Calculated properties

LDA gives trigonal IrTe2 (iridium ditelluride) [P-3m1] a N(E) within ~0.2 eV of E_F of 0.577 states/eV per atom and a ⟨v_F⟩ of 5.998 10⁵ m/s.

PBEsol predicts that NaLiGe2Ta2O10 [C2] (at 4 GPa) has a computed band-gap energy of 3.46 eV.

PET-OMat-S (machine-learned potential) predicts that PtPdSi [F-43m] has an incompressibility of 173 GPa.

HSE06 predicts that a sheet of Sb2Te3 has a computed minimum direct band gap of 1.146 eV.

LAK predicts that trigonal In3BN4 [P3m1] has a mean atomic volume of 13.8 Å3/atom.

PBEsol predicts that tetragonal SrAl2PbO6 [P4/mmm] has a mean atomic volume of 10.7 Å3/atom.

PBEsol+SOC gives TiMo [Cmmm] (-2.4% uniaxial strain along [010], other dimensions held) a N(E) within ~0.2 eV of E_F of 1.228 states/eV per atom and a ⟨v_F⟩ of 4.381 10⁵ m/s.

PBE predicts that monoclinic GeSi3O8 [P2/m] (-1.2% strain applied along the [100] axis) has a d_max from Ge to its first coordination shell of 1.947 Å and an average transverse strain of 0.340 %.

SevenNet-l3i5 (machine-learned potential) predicts that tetragonal MgCdTe2 [P-4m2] (+1.2% strain applied along the [001] axis) has a min. optical phonon freq. at Γ (imag. as negative) of 36.96 cm-1.

PBE gives Na2KBiF6 [Fm-3m] a direction-averaged hole mass m_h (harmonic mean) of 2.018 m0.

PBEsol gives a 2D form of ZnSnBr6 (strained +1% along both in-plane axes) an EA of 5.04 eV.

PBEsol gives hexagonal V6As5P [P-62m] (P = 6 GPa) an a of 5.436 Å, a c-axis length of 6.486 Å, a mass per unit volume of 7.114 g/cm³, a ⟨d_NN⟩ of 2.398 Å, a shortest V–X distance (X in the first shell) of 2.368 Å and a d_max from V to its first coordination shell of 2.471 Å.

PBE+D3(BJ) predicts that monoclinic HfTiCl8 [P2] has a min. optical phonon freq. at Γ (imag. as negative) of 41.77 cm-1 and a mean electronic dielectric constant ε_∞ of 3.541.

PET-OMat-S (machine-learned potential) predicts that tetragonal Cu4GaTaO8 [I-4m2] has an incompressibility of 71 GPa.

PBEsol predicts that NaLiMn2O4 [P2] (-3% uniaxial strain along [001]) (remark: doubtful: the k-points may have missed a band edge, or a crossing of bands) has an electron band mass of 1.77 m0.

PBE gives MgGeO3 [C2/m] (+1.5% uniaxial strain along [100]) a mean atomic volume of 11.4 Å3/atom. As measured, unstrained MgGeO3 (C2/c) has a volume of 10.88 Å³/atom (293 K, diffraction).